First-principles data

| compound | symmetry | theory | average volume per atom [Å^3/atom] | measured |
|---|---|---|---|---|
| La$_{2}$Rh$_{3}$PtP$_{4}$ | P$\bar{4}$m2, no. 115 | r2SCAN | 17.2 | - |
| C$_{8}$H$_{10}$CoN$_{4}$O$_{6}$S$_{2}$ | P$\bar{1}$, no. 2 | r2SCAN+rVV10 | 9.7 | volume = 10.07 Å³/atom (300 K, diffraction) |
| NaPt$_{3}$O$_{6}$ | Cmmm, no. 65 | r2SCAN | 11.6 | - |
| SrAu2In5 | Immm | r2SCAN | 24.8 | - |
| C12H14O3 | P-1 | r2SCAN+rVV10 | 8.7 | - |
| LiCd$_{2}$InS$_{4}$ | I$\bar{4}$2m, no. 121 | r2SCAN | 24.1 | - |
| TiPdIn$_{2}$ | P4/mmm, no. 123 | r2SCAN | 18.3 | - |
| Cu$_{2}$GeF$_{6}$ | P4$_{2}$/mnm, no. 136 | r2SCAN | 12.4 | - |